Within HSE03, C10H6N4O4 [Fmmm] (at 1.5 GPa) is found to have a calculated minimum direct band gap of 2.627 eV.
GdSbO4 [I41/a] was studied in GGA-PBEsol, where its mass per unit volume equals 7.424 g/cc, its mean NN distance equals 1.982 Å, its unit-cell edge length a equals 5.247 Å, its length of lattice vector c equals 11.15 Å and its average Sb-site bond length (4 nearest neighbors) equals 1.909 Å.
Within r²SCAN, Zn3SnSe4 (zinc tin selenide) [I-42m] is found to have a conduction-band effective mass of 0.35 m0.
Within r²SCAN, intermetallic Fe3Ni [Cmmm] is found to have an average volume per atom of 11.5 Å³ per atom.
Mg6Rh2Pt [P-3m1] (-1% biaxial strain in the (0001) plane) was studied in PET-OMAD-S (machine-learned potential), where its average volume per atom equals 16.3 Å³ per atom.
Within TASK, PdS6Br2 [P-1] (-0.5% uniaxial strain along [001]) is found to have a calculated minimum direct band gap of 1.388 eV.
SnP2 (tin phosphide) [Pa-3] was studied in GGA-PBEsol, where its VRH Poisson's ratio equals 0.294, its vL (polycrystal) equals 5.069 km/s, its shear sound speed (polycrystalline) equals 2.740 km/s and its θD from the mean sound velocity equals 331.2 K.
B2PAs [R3m] (+1.2% biaxial strain in the (10-10) plane) was studied in GFN1-xTB (tight binding), where its conduction-band effective mass equals 0.41 m0.
Mo2CoNi2Si4 (molybdenum cobalt nickel silicide) [P3m1] was studied in PET-OMat-S (machine-learned potential), where its bulk modulus B equals 171 GPa.
intermetallic NbAl6 [C2/m] (+0.8% uniaxial strain along [001]) was studied in PET-OMat-S (machine-learned potential), where its average volume per atom equals 16.8 Å³ per atom.
Within PET-OMat-S (machine-learned potential), intermetallic CrNi2Rh [P4/mmm] is found to have a bulk modulus B of 193 GPa.
Zn2Pb2GeO8 [C2/m] was studied in r²SCAN, where its mass per unit volume equals 7.269 g/cc, its mean NN distance equals 1.961 Å, its unit-cell edge length a equals 11.19 Å, its b lattice parameter equals 3.243 Å, its length of lattice vector c equals 10.56 Å and its cell angle beta (conventional cell) equals 117.2 degrees.
Within r²SCAN, AlGaRh2Fe2Ti2 [P-4m2] is found to have a heat of formation of -0.67 eV atom⁻¹.
Within PBEsol+SOC, Ti5RuFe4 [P4/mmm] is found to have a density of electronic states g(E) within roughly 0.2 eV on either side of the Fermi level of 0.338 states/eV per atom.
Within r²SCAN, intermetallic Lu4ScAl5 [P4/mmm] (on the lattice of Lu4ScIn5) is found to have a mean NN distance of 3.195 Å and an average Al-site bond length (12 nearest neighbors) of 3.253 Å.
Within rSCAN, BaSrZr2O6 [Imm2] is found to have an average volume per atom of 14.4 Å³ per atom.
Cd3Mg3S4Se2 [P3m1] (+3% biaxial strain in the (0001) plane) was studied in GAM, where its orientationally averaged effective hole mass (harmonic average) equals 0.559 m0, its elastic strain energy equals 11.35 meV atom⁻¹ and its half-trace of the in-plane stress tensor (compression negative) equals 2.392 GPa.
Within rVV10, AsOF [Cc] (+2% biaxial strain in the (100) plane) is found to have a conduction-band effective mass of 0.76 m0.
Within r²SCAN, intermetallic Nb8Cr [I4/mmm] is found to have a unit-cell edge length a of 9.785 Å, a length of lattice vector c of 3.252 Å, a mass per unit volume of 8.484 g/cc and a mean NN distance of 2.769 Å.
intermetallic Sc4AgZn2Al [C2/m] (C2/m order) was studied in BEEF-vdW (remark: doubtful: it includes the strain energy of another functional's geometry), where its energy relative to the ordered R-3m structure equals 0.143 meV atom⁻¹.
Within r²SCAN, BaRu2Ge2 (barium ruthenium germanide) [Fddd] (at 3 GPa) is found to have a unit-cell edge length a of 6.351 Å, a b lattice parameter of 10.50 Å, a length of lattice vector c of 12.60 Å, a mass per unit volume of 7.663 g/cc, a mean NN distance of 2.583 Å and a shortest bond length from Ba to its first coordination sphere of 3.389 Å.
Cu2SnAs2 (copper tin arsenide) [I-42d] was studied in r²SCAN, where its mass per unit volume equals 6.395 g/cc, its mean NN distance equals 2.442 Å, its unit-cell edge length a equals 7.023 Å, its length of lattice vector c equals 8.332 Å and its average Sn-site bond length (4 nearest neighbors) equals 2.629 Å.
Within v2-sregTM, intermetallic CrPt2Al [P4/mmm] is found to have a net magnetization of 0.00 μ_B/atom.
intermetallic Pt4Ag3 [I4/mmm] was studied in SevenNet-l3i5 (machine-learned potential), where its heat of formation equals 0.04 eV atom⁻¹.
Within r2SCAN+D4, K2NaBi [P63/mmc] is found to have a calculated band gap of 0.40 eV.
intermetallic MnPtPdNi [P2/m] was studied in r²SCAN, where its mass per unit volume equals 12.34 g/cc, its mean NN distance equals 2.658 Å, its unit-cell edge length a equals 4.529 Å, its b lattice parameter equals 2.785 Å, its length of lattice vector c equals 4.685 Å and its cell angle beta (conventional cell) equals 109.0 degrees.
orthorhombic KCN [Pmmn] was studied in LDA, where its heat of formation equals -0.25 eV atom⁻¹. Experimentally, KCN (Fm-3m) has a formation enthalpy of -26.9 kcal/mol (298 K).
CdSnAs2 (cadmium tin arsenide) [Ama2] (-1.5% biaxial strain in the (001) plane) was studied in r²SCAN, where its average volume per atom equals 28.2 Å³ per atom.
Ba2Si3O8 [P21] (+0.75% biaxial strain in the (001) plane) was studied in GW (G0W0 from PBEsol), where its calculated minimum direct band gap equals 6.705 eV.
Within r²SCAN, Hf4InGaC2 [R-3m] is found to have a heat of formation of -0.83 eV atom⁻¹.
Sn3Si3N8 [Pm] was studied in r²SCAN, where its unit-cell edge length a equals 8.207 Å, its b lattice parameter equals 3.142 Å, its length of lattice vector c equals 8.231 Å, its mass per unit volume equals 4.941 g/cc, its mean NN distance equals 1.813 Å and its cell angle beta (conventional cell) equals 119.0 degrees.
mitrofanovite Pt3Te4 (at 0.5 GPa) was studied in r²SCAN, where its average volume per atom equals 24.1 Å³ per atom. Measurements on Pt3Te4 (R-3m) at ambient pressure find a volume of 23.21 Å³/atom (diffraction).